Crystal & Space group & Case & Functional & Volume [Å3/atom] & expt. \\
\hline
intermetallic PtPd₆Ag & P4/mmm & - & PBEsol & 14.9 & - \\
TiSn₃S₄Se₄ & Pm & - & rev-vdW-DF2 & 24.1 & - \\
intermetallic W₅Mo & C2/m & - & EAM (force field) & 15.9 & - \\
Np & Im-3m & - & r2SCAN & 17.2 & Np (Pnma): volume = 19.22 Å³/atom (diffraction) \\
intermetallic InSnCu₂ & P3̄m1 & P-3m1 order with 25% unlike pairs & PET-OMat-S (machine-learned potential) & 19.4 & - \\
zirconium diselenide (ZrSe₂) & R3̄m & - & LDA & 24.7 & - \\
intermetallic Ti₃Co₂Au₃ & P6̄2m & at 4 GPa & PET-OMAD-S (machine-learned potential) & 14.2 & - \\
intermetallic AgCu₈ & I4/mmm & - & GFN1-xTB (tight binding) & 14.6 & - \\
cesium hexafluoromanganate(IV) (Cs₂MnF₆) & P3̄m1 & - & PBEsol & 17.6 & - \\
CuPt-ordered In₂AsSb & - & at 4 GPa & PBEsol & 29.3 & - \\
Ba₂AuO₂Br & R3̄m & - & BEEF-vdW & 28.3 & - \\
GeH₃BCl₅NSi & P2₁/m & at 1 GPa & r2SCAN+D3(BJ) & 18.2 & - \\